We ran PBEsol on CsMnF4 in P4/n and found that its maximum spin magnetic moment on a single atom is 3.329 Bohr magnetons. In experiments on it, the ordered moment is 4 μB (for Mn, 2.2 K, neutron powder diffraction).